Calculated properties

Calculations on YNiSb (F-43m) with r2SCAN yield a hole effective mass mh* harmonically averaged over directions of 0.225 mₑ.
With HSE12s, we obtain for kesterite-type Cu2ZnSiS4 (on the lattice of Cu2ZnGeS4) an average electron effective mass of 0.24 mₑ.
With SevenNet-l3i5 (machine-learned potential), we obtain for La2LuSn2 (Immm) a bulk modulus B0 of 51 GPa.
Calculations on PdAu2In (P3m1) (-0.75% uniaxial strain along [11-20]) with r2SCAN yield a volume of 18.2 Å³/atom.
With PBEsol, we obtain for ZnAl2SnN4 (Pm) (Pm order with 46% unlike pairs) a volume of 11.9 Å³/atom.
Calculations on Y4CoNi3Sn2 (Cm) (-1% biaxial strain in the (010) plane) with PBEsol yield a calculated electronic band gap of 0.00 eV.
With optB88-vdW, we obtain for LuSiO (R-3m) an average electron effective mass of 0.73 mₑ.
With HSE06, we obtain for MgLi2GeS4 (I-42m) a calculated electronic band gap of 3.87 eV.
Calculations on Zr3Pd2NiAl3 (P-62m) (+1% uniaxial strain along [11-20], other dimensions held) with TPSS yield a calculated electronic band gap of 0.00 eV.
Calculations on Lu2AuCu (Pmc21) with PET-MAD-S 1.6 (machine-learned potential) yield a formation enthalpy of -0.59 eV per atom.
With r2SCAN, we obtain for ZrTiSi (Pnma) a volume of 17.7 Å³/atom.
Calculations on tetradymite (Bi2STe2) with LDA (VWN) yield a calculated direct band gap of 0.255 eV. In the lab, it shows a band gap of 0.22 eV (polycrystal, from the Seebeck coefficient against temperature).
With PBEsol, we obtain for Mg3Zn3Se5Te (P3m1) an absorption edge at α = 10 μm⁻¹ of 2.979 eV, a reflectivity at 589 nm of 23.57 %, a real refractive index (589 nm) of 2.873, a k (589 nm) of 0.191, a real refractive index (193 nm) of 2.049 and a k (193 nm) of 2.143.
With evGW0@PBEsol, we obtain for Zn3P2O8 (P-1) (-0.75% uniaxial strain along [010]) a calculated electronic band gap of 6.16 eV.
Calculations on Sc4Tl4Te7Se (R3m) with PBEsol yield a mass per unit volume of 6.913 g/cm^3, a ⟨dNN⟩ of 2.967 Å, a unit-cell parameter a of 8.229 Å, a c lattice constant of 24.20 Å and a Tl-site bond length averaged over the 6 nearest neighbours of 3.373 Å.
With PET-OMat-S (machine-learned potential), we obtain for Ba6SiGeO2 (I-42m) (-1.5% uniaxial strain along [110]) a strain energy per atom of 1.048 meV atom⁻¹ and a longitudinal stress in uniaxial tension (+) or compression (−) of -0.747 GPa.